1. ZrGeSi4N8 [F-43m, #216]: GGA-PBEsol static permittivity 15.1
2. SiGe [P63/mmc, #194]: MACE-MPA-0 (machine-learned potential) volume 18.4 Å³/atom
3. zirconium nitride [P63/mmc, #194], -1.6% biaxial strain in the (0001) plane: r2SCAN meta-GGA volume 11.8 Å³/atom; vs expt.: unstrained ZrN (Fm-3m): volume = 11.99 Å³/atom (diffraction)
4. cerium monosilicide [Pnma, #62], -2% uniaxial strain along [010]: CHGNet 0.3.0 (machine-learned potential) volume 22.8 Å³/atom; vs expt.: unstrained CeSi (Pnma): volume = 24.42 Å³/atom (diffraction)
5. zinc-blende ZnS [F-43m]: r2SCAN meta-GGA volume 19.4 Å³/atom; vs expt.: volume = 19.84 Å³/atom (diffraction)
6. Sc3InS3Se3 [R3m, #160]: PBE+D3(BJ) mean electron mass 0.58 m_e
7. intermetallic HfMn6Sn6 [P6/mmm, #191], +1.5% biaxial strain in the (0001) plane: PET-OMat-S (machine-learned potential) energy relative to the unstrained cell 5.406 meV/atom, mean in-plane stress, positive in tension 3.175 GPa
8. PtCo3GeSi3 [R3, #146], at 7.5 GPa: GGA-PBEsol volume 11.4 Å³/atom
9. BaSrNI [R3m, #160]: PET-OMAD-S (machine-learned potential) volume 28.3 Å³/atom
10. SnWO5 [Pm]: HSE06@PBE computed band gap 2.13 eV
11. L12 FeNi3 [Pm-3m, #221]: SevenNet-0 (machine-learned potential) longitudinal speed of sound in a polycrystal 5.323 km/s, transverse speed of sound in a polycrystal 2.501 km/s, elastic Debye temperature 376.4 K; vs expt.: FeNi3 (phase not stated): Debye temperature = 400 K (calorimetric, approximate value, specific heat)
12. PtNi3GeSi3 [Pm], +3% biaxial strain in the (010) plane: WC density of states within about 0.2 eV of the Fermi level 0.349 states/eV per atom
13. hafnium zirconium titanium oxide HfZr2TiO8 [I-42m, #121], -1.6% uniaxial strain along [001]: GGA-PBE lattice constant a 5.078 Å, lattice constant c 10.37 Å, density 6.668 g/cm³, mean distance to the nearest neighbour 1.991 Å, shortest distance from Ti to its first shell of neighbours 1.861 Å, longest distance from Ti to its first shell of neighbours 1.861 Å
14. calcite calcium carbonate: GGA-PBEsol lattice constant a 5.007 Å, lattice constant c 16.86 Å, density 2.725 g/cm³, mean distance to the nearest neighbour 1.506 Å; vs expt.: a = 4.99, c = 17 Å (calcite), density = 2.71 g/cm³ (calcite, 298 K)
15. K2TeOF4 [Cmcm, #63], at 3 GPa: r2SCAN meta-GGA longest distance from Te to its first shell of neighbours 1.789 Å, change in volume -8.966 %
16. fluorite titanium dioxide [Fm-3m, #225]: PBEsol0 computed band gap 3.30 eV; vs expt.: TiO2 (anatase, I41/amd): band gap = 3.2 eV (bulk)
17. intermetallic Ti2NbCo9 [Cmmm, #65]: r2SCAN meta-GGA density of states within about 0.4 eV of the Fermi level 1.073 states/eV per atom
18. WMoO6 [Pm], +2% biaxial strain in the (001) plane: rev-vdW-DF2 longest distance from Mo to its first shell of neighbours 2.182 Å, strain normal to the (001) plane -2.832 %
19. manganese indium aluminum boride Mn4InAlB4 [Cmmm, #65], +2.25% shear strain between [001] and [100]: GGA-PBEsol net moment 0.10 μB/atom
20. rock-salt NbC [Fm-3m], +1.5% biaxial strain in the (001) plane: MEAM (force field) (remark: without LO-TO splitting) top optical phonon 560 cm-1; vs expt.: unstrained NbC (Fm-3m): zone-centre TO phonon = 17 THz (zone-centre optical mode, TO and LO not distinguished)
21. LaRu3Si2 [P6/mmm]: RPBE density of states within about 0.2 eV of the Fermi level 0.904 states/eV per atom
22. tetragonal zinc fluoride, +2.25% shear strain between [001] and [100]: GGA-PBE computed smallest direct gap 3.525 eV; vs expt.: unstrained ZnF2 (P42/mnm): band gap = 7.0 eV
23. Ge4SSe3 [Pm], -0.5% uniaxial strain along [001]: rev-vdW-DF2 longest distance from Se to its first shell of neighbours 2.603 Å, mean transverse strain 0.072 %
24. fluorite-type AuIn2, +1% biaxial strain in the (001) plane: PBEsol+D3(BJ) density of states within about 0.2 eV of the Fermi level 0.337 states/eV per atom, mean Fermi velocity 11.48 10⁵ m/s, energy relative to the unstrained cell 1.647 meV/atom, mean in-plane stress, positive in tension 1.180 GPa
25. Al2Se2ClBr [Pmm2, #25], +2.4% biaxial strain in the (001) plane, other dimensions held: PET-MAD-S 1.6+D3(BJ) (machine-learned potential) energy relative to the unstrained cell 11.26 meV/atom, mean in-plane stress, positive in tension 3.179 GPa
26. molybdenum sulfide selenide [P-3m1, #164], -0.5% uniaxial strain along [11-20]: r2SCAN+D3(BJ) lattice constant a 3.232 Å, lattice constant c 25.36 Å, density 6.012 g/cm³, mean distance to the nearest neighbour 2.461 Å, shortest distance from Se to its first shell of neighbours 2.510 Å, longest distance from Se to its first shell of neighbours 2.514 Å
27. sodium lithium palladium hydride NaLiPdH4 [I-4m2, #119]: GGA-PBE volume 11.6 Å³/atom
28. intermetallic Ag3CuCo2Sn2 [Amm2, #38]: GGA-PBEsol density of states within about 0.2 eV of the Fermi level 0.774 states/eV per atom, spin polarisation near the Fermi level -48.55 %, largest spin moment on one atom 1.219 μB
29. wurtzite boron nitride, +1.6% biaxial strain in the (11-20) plane: vdW-DF-cx mean electron mass 0.42 m_e
30. brannerite-type zinc metavanadate, -1.2% uniaxial strain along [010]: r2SCAN meta-GGA longest distance from V to its first shell of neighbours 1.834 Å
31. indium gallium nitride In3GaN4 [Pm, #6], +4.5% shear strain between [001] and [010]: HSE03 computed smallest direct gap 0.797 eV
32. magnesium zinc telluride MgZn2Te3 [Cm, #8], +3% uniaxial strain along [100]: GGA-PBEsol volume 30.0 Å³/atom